First-principles data

compound & space group & system & theory & remark & top zone-centre optical mode [1/cm] & measured \\
\hline
Sn3Si2Ge & Imm2 & - & GFN1-xTB (tight binding) & without LO-TO splitting & 394 & - \\
InTa$_{3}$ & P4/mmm, #123 & - & SOGGA & without LO-TO splitting & 187 & - \\
Cu$_{3}$AsS$_{4}$ & P$\bar{4}$3m, #215 & - & PET-OMAD-S (machine-learned potential) & without LO-TO splitting & 318 & - \\
ZnRu$_{2}$W & Fm$\bar{3}$m, #225 & at 7.5 GPa & vdW-DF3-opt1 & without LO-TO splitting & 255 & - \\
Ga5P2Sb3 & Imm2 & - & PET-MAD-S 1.6 (machine-learned potential) & without LO-TO splitting & 354 & - \\
ZrHfNiSi3 & Amm2 & fixed ZrTiNiSi3 cell & PBEsol & without LO-TO splitting & 419 & - \\
1T-SnS$_{2}$ & - & - & HSE06+D3 & without LO-TO splitting & 354 & highest zone-centre phonon = 339 cm⁻¹ (single crystal, room-temperature far-infrared reflectivity) \\
AuPt$_{5}$ & P4/mmm, #123 & at 5 GPa & PET-OMAD-S (machine-learned potential) & without LO-TO splitting & 200 & - \\